Computed values

Task: estimate the PBEsol result for tetragonal silver monochloride [P4_2/mnm, No. 136].
Answer: lattice parameter a 7.057 Å, lattice parameter c 4.280 Å, density ρ 4.467 g/cm³, mean nearest-neighbour distance 2.506 Å and closest atom–atom distance 2.506 Å
Experimentally, AgCl (chlorargyrite, rock salt, Fm-3m) has a density of 5.571 g/cm³ (299 K, X-ray diffraction).

Q: What does LDA give for the (010) surface of YMoN3 [P21/m] (7.3 Å film) (remark: doubtful: it includes the strain energy of another functional's geometry)?
A: The surface energy σ is 1.43 J m-2.

Task: estimate the HSE06 result for a S-on-P substitution (site 1 of 2) in triclinic In6P2As3Sb [P1, No. 1] (1 in 4) (remark: doubtful: it includes the strain energy of another functional's geometry).
Answer: substitutional energy 0.08 eV

Task: estimate the r2SCAN result for tetragonal Ba2TiMoO6 [I4/mmm, No. 139].
Answer: lattice parameter a 5.681 Å and lattice parameter c 8.035 Å

Task: estimate the r²SCAN+SOC result for an Al-on-Si substitution (next to 3 Co and 1 Ni) in rhombohedral TaCoNiSi3 [R3m, No. 160] (1 in 12).
Answer: average DOS within approximately ±0.4 eV of the Fermi level 0.187 states/eV per atom

Task: estimate the PBEsol result for a H-on-O substitution (site 1 of 2) in rhombohedral CdBi2PbO6 [R3, No. 146] (1 in 24).
Answer: substitutional energy 2.73 eV

Task: estimate the r²SCAN+D3(BJ)-ATM result for trirutile magnesium ditantalate.
Answer: calculated widest gap in the density of states around E_F 3.413 eV and calculated highest occupied to lowest unoccupied eigenvalue gap 3.413 eV
In experiments on MgTa2O6 (P42/mnm), the band gap is 4.28 eV (absorption edge in optical transmission).

Task: estimate the HSE06 result for Y2Cr2CSi2 [C2/m].
Answer: average DOS within approximately ±0.4 eV of the Fermi level 0.293 states/eV per atom